Simulation summary

We ran hybrid DFT (HSE06) on monoclinic NaAsS2 in C2/c and found that its unit-cell parameter a is 7.887 Å, its unit cell dimension b is 8.418 Å, its lattice parameter c is 6.481 Å, its ρ is 2.950 g/cm^3, its average nearest-neighbour interatomic distance is 2.403 Å and its β angle of the conventional unit cell is 122.0 °. Measurements on NaAsS2 (monoclinic, P21/c) find a density of 2.86 g/cm³ (directly measured density).
When the (11-20) surface of rhombohedral Mn3Fe2Co2 in R-3m (3.6 Å slab) is calculated with hybrid DFT (HSE06), the net spin moment is 3.07 μB/atom.
When the (10-10) surface of hexagonal Y3NiZn2Al3 in P-62m (12.0 Å slab) is calculated with DFT-PBEsol, the E_vac − EF is 3.09 eV.
We ran hybrid DFT (HSE06) on the (11-20) surface of hexagonal LaNiSb in P6_3/mmc (8.7 Å slab) and found that its theoretical minimum direct energy gap is 0.560 eV.
When the (100) surface of orthorhombic InAl2NP2 in Imm2 (5.6 Å slab) is calculated with SG4, the theoretical E_gap is 0.92 eV.
We ran DFT-PBEsol on a Ge-for-Al substitution in tetragonal Ta4NiAl in P4/mcc (substituted fraction x = 1/4) and found that its N(E) within ~0.4 eV of EF is 0.732 states/eV per atom.
We ran hybrid DFT (HSE06) on monoclinic calcium hexafluorotitanate in C2/m and found that its V/N is 17.6 Å^3/atom. Measurements on CaTiF6 (R-3m) find a volume of 16.99 Å³/atom (diffraction).
When orthorhombic Sc2InAl2N5 in Imm2 is calculated with DFT-PBEsol, the me* is 0.41 m_e.
We ran hybrid DFT (HSE06) on the neutral Si vacancy in trigonal Ti3Ta3C4Si2 in P-3m1 (calculated in a cell of 48 atoms) and found that its N(E) within ~0.4 eV of EF is 0.289 states/eV per atom.
We ran hybrid DFT (HSE06) on the (101) surface of VMo4GeSi2 in I4/mcm (6.5 Å film) and found that its N(E) within ~0.2 eV of EF is 0.459 states/eV per atom.
When the (110) surface of monoclinic Cs2In2As2O in C2/m (12.1 Å slab) is calculated with DFT (r2SCAN), the surface energy σ is 0.43 J m-2.
We ran r2SCAN+SOC on the (100) surface of tetragonal Ti2WGe2 in P4/mbm (13.2 Å slab) and found that its N(E) within ~0.2 eV of EF is 0.577 states/eV per atom.